Computed values

We ran MACE-MPA-0 (machine-learned potential) on Hf3Nb2C5 [R-3m] and found that its compression modulus is 295 GPa. We ran DFT (PBEsol) on L12 Fe3Pd and found that its compression modulus is 184 GPa. When tetragonal CdSnO2 [I4mm] is calculated with DFT (PBEsol), the compression modulus is 85 GPa. We ran r2SCAN+rVV10 on zinc blende ZrC [F-43m] and found that its compression modulus is 154 GPa. In experiments on ZrC (Fm-3m), the bulk modulus is 223.1 GPa. We ran SevenNet-0+D3(BJ) (machine-learned potential) on Bi3AsO7 [P-1] and found that its compression modulus is 93 GPa. When trigonal HfSnS4 [P-3m1] is calculated with PBE+D3(BJ), the compression modulus is 38 GPa. When tetragonal Sc2Al2As3N [I4/mmm] is calculated with DFT (PBEsol), the compression modulus is 101 GPa. When trigonal In3NPAs [P3m1] is calculated with PET-MAD-S 1.6 (machine-learned potential), the compression modulus is 75 GPa. We ran SCAN on rock salt InN [Fm-3m] and found that its compression modulus is 197 GPa. Experiment gives it a bulk modulus of 163 GPa (rock-salt, high-pressure phase, zero-pressure value, energy-dispersive XRD). We ran MACE-MPA-0 (machine-learned potential) on ScCa2TaO6 [Pmm2] and found that its compression modulus is 103 GPa. We ran SevenNet-0 (machine-learned potential) on TiSiO4 [F-43m] (on the lattice of ZrSiO4) and found that its compression modulus is 61 GPa. When BaBrI [P3m1] is calculated with DFT-LDA, the compression modulus is 14 GPa. When LiNaTa2O6 [P4/mmm] is calculated with DFT (PBE), the compression modulus is 196 GPa. When monoclinic Ge5HfN8 [Pm] is calculated with PET-MAD-S 1.6 (machine-learned potential), the compression modulus is 165 GPa. We ran DFT (PBEsol) on B2 MgLi [Pm-3m] and found that its compression modulus is 27 GPa. We ran MACE-MPA-0 (machine-learned potential) on 4H-C and found that its compression modulus is 392 GPa. In the lab, C (diamond, Fd-3m) shows a bulk modulus of 433 GPa. We ran PET-MAD-S 1.6 (machine-learned potential) on tetragonal MgCu2GeTe4 [I-4] and found that its compression modulus is 48 GPa. We ran MACE-MPA-0 (machine-learned potential) on orthorhombic ordered Ba0.5Sr0.5ZrO3 [Pmm2] and found that its compression modulus is 143 GPa. We ran MACE-MPA-0 (machine-learned potential) on cubic Mg2Ge and found that its compression modulus is 51 GPa. When it is measured, the bulk modulus is 54.6 GPa (single crystal, from measured single-crystal elastic constants). We ran MACE-MPA-0 (machine-learned potential) on TaNb3N4 [Pmm2] and found that its compression modulus is 343 GPa. When In4GaAl2P7 [R3m] is calculated with MACE-MPA-0+D3(BJ) (machine-learned potential), the compression modulus is 82 GPa. When Ge4SSe3 [P4/mmm] is calculated with DFT (PBEsol), the compression modulus is 68 GPa. When rhombohedral Y2Sc3N5 [R-3m] is calculated with PET-OMat-S+D3(BJ) (machine-learned potential), the compression modulus is 182 GPa. We ran vdW-DF-cx on rhombohedral GaS [R-3m] and found that its compression modulus is 34 GPa. In experiments on GaS (P63/mmc), the bulk modulus is 37 GPa. We ran PET-OMat-S (machine-learned potential) on hexagonal WSi2 and found that its compression modulus is 214 GPa. Experimentally, WSi2 (I4/mmm) has a bulk modulus of 222 GPa. When α-Ti is calculated with DFT (PBEsol), the compression modulus is 120 GPa. Measurements on it find a bulk modulus of 110 GPa (hcp). When monoclinic GaAlS3 [Cm] is calculated with SevenNet-0+D3(BJ) (machine-learned potential), the compression modulus is 76 GPa. When monoclinic TiMo3N4 [P2/m] is calculated with MACE-MPA-0 (machine-learned potential), the compression modulus is 372 GPa. We ran DFT-LDA on fcc Au and found that its compression modulus is 195 GPa. Measurements on Au (Fm-3m) find a bulk modulus of 173.2 GPa (fcc, 293 K). When 6H-GeC [P63mc] (started as P63mc (form 1)) is calculated with PET-MAD-S 1.6+D3(BJ) (machine-learned potential), the compression modulus is 184 GPa. When monoclinic TiTa2NbC4 [Cm] is calculated with SevenNet-l3i5 (machine-learned potential), the compression modulus is 298 GPa. When Li2BiNbO6 [R-3] is calculated with r2SCAN meta-GGA, the compression modulus is 136 GPa.